DFT results

At the mTASK level, Mn$_{2}$Ge$_{3}$S$_{2}$Se$_{3}$ (R3m) (P = 0.5 GPa) shows a largest spin moment on one atom of 4.599 μB.
At the hybrid DFT (HSE06) level, Ce$_{2}$O$_{2}$Se (P$\bar{3}$m1) (keeping the Ce$_{2}$O$_{2}$S lattice) shows a largest spin moment on one atom of 0.901 μB.
According to DFT (PBEsol), Fe$_{2}$BiSbO$_{8}$ (Immm) (+2.4% uniaxial deformation along [100], cell otherwise fixed) has a largest spin moment on one atom of 1.897 μB, an energy relative to the unstrained cell of 6.458 meV/atom, a uniaxial stress, positive in tension of 7.504 GPa and a density of states within about 0.4 eV of the Fermi level of 0.479 states/eV per atom.
At the r2SCAN+rVV10 level, the rubidium cobalt fluoride RbCoF$_{6}$ (R$\bar{3}$m) shows a largest spin moment on one atom of 1.453 μB.
At the TASK level, BaFeSeO6 (P312) shows a largest spin moment on one atom of 2.024 μB.
According to MS-PBEl, the nickel cadmium oxide NiCd$_{3}$O$_{4}$ (Pmmm) has a largest spin moment on one atom of 1.630 μB.
Experimentally, RuBr3 (BiI3-type honeycomb, R-3) has an ordered moment of 0.74 μB (for Ru, 3 K, neutron powder diffraction). According to r2SCAN+rVV10, the ruthenium bromide RuBr$_{3}$ (C2/m) has a largest spin moment on one atom of 0.790 μB.
At the HSE12 level, Pb$_{2}$MnTeO$_{6}$ (Fm$\bar{3}$m) (remark: not the ground state) shows a largest spin moment on one atom of 4.423 μB.
According to DFT (r2SCAN), Ba$_{2}$V$_{2}$Se$_{2}$OF$_{2}$ (I4/mmm) (remark: not the ground state) has a largest spin moment on one atom of 2.355 μB.
At the hybrid DFT (HSE06) level, EuSb₂O₄I (P4/mmm, No. 123) shows a largest spin moment on one atom of 5.988 μB.
At the HSE06+D3 level, CdI2-type VI2 (P-3m1) (+3% uniaxial strain along [1-100]) shows a largest spin moment on one atom of 2.703 μB, an energy relative to the unstrained cell of 4.692 meV/atom and a uniaxial stress, positive in tension of 1.495 GPa.
At the MS-B86bl level, the calcium zirconium manganese oxide Ca$_{2}$ZrMnO$_{6}$ (Fm$\bar{3}$m) (keeping the Sr$_{2}$ZrMnO$_{6}$ lattice) shows a largest spin moment on one atom of 2.747 μB.
According to HSE12s, VSTe (P3m1) (keeping the SnSTe lattice) has a largest spin moment on one atom of 1.986 μB.
At the DFT (LDA) level, the magnesium vanadium oxide MgVO$_{3}$ (Cmcm) ((100) in-plane biaxial strain of +0.8%) shows a largest spin moment on one atom of 1.106 μB.
Experimentally, MnCr2S4 (Fd-3m) has an ordered moment of 4.7 μB (powder, for Mn, 4.2 K, neutron diffraction). At the OFR2 level, the manganese chromium sulfide MnCr$_{2}$S$_{4}$ (P$\bar{1}$) shows a largest spin moment on one atom of 3.958 μB.
According to hybrid DFT (HSE06), the gadolinium tantalum oxide GdTaO$_{4}$ (P2/c) ((001) in-plane biaxial strain of -2%) has a largest spin moment on one atom of 6.940 μB, an energy relative to the unstrained cell of 8.975 meV/atom and a mean in-plane stress, positive in tension of -5.864 GPa.
According to r2SCAN+SOC, the calcium lanthanum iron oxide Ca$_{2}$LaFeO$_{6}$ (Fm$\bar{3}$m) (remark: not the ground state) has a largest spin moment on one atom of 2.631 μB and a largest orbital moment on one atom, in size of 0.005 μB.
According to TASK, hexagonal Gd$_{2}$O$_{3}$ (P$\bar{3}$m1) ((10$\bar{1}$0) in-plane biaxial strain of -2.4%) has a largest spin moment on one atom of 6.744 μB.
According to PBEsol+U+SOC, TmBi$_{2}$O$_{4}$Br (P4/mmm) ((001) in-plane biaxial strain of +1.5%) has a largest spin moment on one atom of 1.312 μB and a largest orbital moment on one atom, in size of 1.691 μB.
At the PBEsol+SOC level, the calcium iron sulfide CaFe$_{2}$S$_{4}$ (I4/m) shows a largest spin moment on one atom of 3.080 μB and a largest orbital moment on one atom, in size of 0.044 μB.
At the TM level, Au2RuBr6 (R-3) shows a largest spin moment on one atom of 0.615 μB.
At the hybrid DFT (HSE06) level, HfVO4 (I41md) shows a largest spin moment on one atom of 0.852 μB.
According to DFT (r2SCAN), CoP2O6 (P-31m) (remark: not the ground state) has a largest spin moment on one atom of 2.696 μB.
According to PBE0, the ruthenium gold fluoride RuAuF$_{6}$ (R$\bar{3}$) (remark: not the ground state) has a largest spin moment on one atom of 2.248 μB.